First-principles data

crystal & space group & system & measured & theory & remark & result \\
\hline
TiMoC & P3m1, no. 156 & - & - & SevenNet-l3i5 (machine-learned potential) & without LO-TO splitting & maximum zone-center phonon frequency (no LO-TO splitting) 619 cm⁻¹ \\
MoSSe & - & sheet & - & r2SCAN+rVV10 & doubtful & E$_{vac}$ − E$_{CBM}$ 4.4 eV \\
SrPbZr$_{2}$O$_{6}$ & I-42m, no. 121 & -3% equibiaxial strain in (001) & - & mBJ & doubtful & hole eff. mass (directional harmonic avg.) 1.082 mₑ \\
Sr$_{2}$MgPb$_{2}$O$_{7}$ & P-42$_{1}$m, no. 113 & - & - & LAK & doubtful & hole eff. mass (directional harmonic avg.) 1.341 mₑ \\
Sr$_{2}$ZrPbO$_{6}$ & Fm-3m, no. 225 & - & - & PBEsol & - & compression modulus 146 GPa \\
GeSi$_{7}$C$_{8}$ & P3m1, no. 156 & uniaxial ε_[0001] = +2%, ε$_{⊥}$ = 0 & - & r2SCAN & - & hole eff. mass (directional harmonic avg.) 0.575 mₑ; elastic strain energy 7.129 meV per atom; applied uniaxial stress (σ > 0 for tension) 10.67 GPa \\
InAl$_{3}$As$_{4}$ & P-43m, no. 215 & uniaxially strained by +2.25% along [001] & - & GLLB-SC & - & theoretical direct band gap 2.011 eV \\
Na$_{6}$STeCl$_{2}$ & C2, no. 5 & - & - & PET-OMat-S (machine-learned potential) & - & mean atomic volume 29 Å3/atom \\
Hg3Zn5Te8 & P3m1 & - & - & PBE & - & mean atomic volume 32 Å3/atom \\
GaB2PAs2 & P3m1 & - & - & LDA (VWN) & - & near-Fermi-level density of states (DOS, window half-width ≈ 0.2 eV) 0.137 states/eV per atom \\
KLaZr$_{2}$O$_{6}$ & P4/mmm, no. 123 & - & - & PBEsol+U & - & Voigt–Reuss–Hill shear modulus 86.34 GPa; VRH-averaged elastic modulus E 220.9 GPa; C$_{11}$ 309.9 GPa; C$_{12}$ 69.57 GPa; C$_{13}$ 100.6 GPa \\
MoN & P63/mmc & - & - & AM05 & - & near-Fermi-level density of states (DOS, window half-width ≈ 0.2 eV) 0.377 states/eV per atom \\
Sr2ZrRuO6 & Amm2 & at 2 GPa & - & WC & doubtful & near-Fermi-level density of states (DOS, window half-width ≈ 0.2 eV) 0.367 states/eV per atom; maximum spin magnetic moment on a single atom 0.707 μ_B \\
SrAl$_{2}$TiO$_{6}$ & P4/mmm, no. 123 & - & - & PBE & - & theoretical direct band gap 0.808 eV \\
alpha-quartz SiO2 & P3221 & - & formation enthalpy -910.6 kJ/mol (298.15 K, CODATA key value) & PBE & doubtful: it includes the strain energy of another functional's geometry & formation energy from the elements -2.7 eV atom⁻¹ \\
InGaO3 & Cm & -1.5% biaxial strain in the (100) plane & - & MACE-MPA-0 (machine-learned potential) & - & elastic strain energy 2.718 meV per atom; half-trace of the in-plane stress tensor (compression negative) -2.255 GPa \\
elemental silicon & C2/m, no. 12 & uniaxial ε_[100] = +3.6%, ε$_{⊥}$ = 0 & unstrained Si (Fd-3m): highest zone-centre phonon 520 cm⁻¹ (Raman scattering) & GFN1-xTB (tight binding) & without LO-TO splitting & maximum zone-center phonon frequency (no LO-TO splitting) 444 cm⁻¹ \\
Ge3Si & P3m1 & -0.75% biaxial strain in the (0001) plane & - & B3PW91 & - & theoretical direct band gap 1.235 eV \\
InAl$_{5}$P$_{3}$As$_{3}$ & Cm, no. 8 & - & - & PBE0@PBE & - & theoretical direct band gap 2.717 eV \\
V$_{4}$O$_{3}$F$_{9}$ & C2, no. 5 & - & - & r2SCAN & - & maximum spin magnetic moment on a single atom 1.450 μ_B \\
NaCl-type yttrium monoarsenide & - & - & - & PBEsol & without LO-TO splitting & maximum zone-center phonon frequency (no LO-TO splitting) 190 cm⁻¹ \\
Pb$_{2}$MgSeTe$_{2}$ & P-3m1, no. 164 & - & - & HSEsol & - & theoretical direct band gap 1.158 eV \\
RuS2 & Pa-3 & on the lattice of FeS2 & - & PBEsol & doubtful & hole eff. mass (directional harmonic avg.) 0.799 mₑ \\
copper dioxide & Cmcm, no. 63 & - & - & PBE+D3(BJ) & - & length of lattice vector a 2.812 Å; cell length b 9.717 Å; lattice parameter c 4.245 Å; density ρ 5.471 g/cm3; mean NN distance 1.875 Å \\